Simulation summary

DFT-PBEsol run on NbHfTe4, atomically thin sheet finished: calculated band gap Eg = 0.0 eV
LAK run on Heusler SnFe2Ti, -0.5% biaxial strain parallel to (001) finished: calculated band gap Eg = 0.7 eV
HSE06@PBE run on HfZr3O8 in Amm2, +0.75% uniaxial strain along [010] finished: calculated band gap Eg = 6.1 eV
DFT-PBE run on tungsten diselenide (WSe2), atomically thin sheet finished: calculated band gap Eg = 1.7 eV
DFT-PBEsol run on rock-salt lead selenide, under 1 GPa pressure finished: calculated band gap Eg = 0.2 eV; vs measured: PbSe (Fm-3m) at ambient pressure: band gap = 0.28 eV (300 K)
mBJ run on SiGe in Pnma finished: calculated band gap Eg = 0.9 eV; vs measured: Si0.5Ge0.5 (alloy, amorphous): optical gap = 1.43 eV (film, hydrogenated a-Si,Ge:H, about 50 at.% Ge, magnetron sputtered, Tauc plot)
LDA+U run on LiNiO2 in P4/mmm, on the lattice of LiTiO2 finished: calculated band gap Eg = 0.0 eV; vs measured: unstrained LiNiO2 (R-3m): band gap = 0.4 eV (powder)
HSE06@PBE run on Li3Cl2F in I4/mmm finished: calculated band gap Eg = 7.5 eV
DFT-PBE run on Mo3S5Te, atomically thin sheet, +2% in-plane biaxial strain finished: calculated band gap Eg = 1.1 eV
HSE06@PBE run on GaBP2 in P3m1, uniaxial [0001] strain of +2% finished: calculated band gap Eg = 0.9 eV
DFT-PBE run on NiMnSb in F-43m, lattice parameters set to MnPtSb values finished: calculated band gap Eg = 0.0 eV; vs measured: unstrained NiMnSb (C1_b half-Heusler, F-43m): band gap = 0 eV (metallic, no gap)
DFT (r2SCAN) run on TlGaSe2 in I4/mcm finished: calculated band gap Eg = 0.8 eV; vs measured: TlGaSe2 (monoclinic, C2/c): band gap = 1.95 eV (indirect)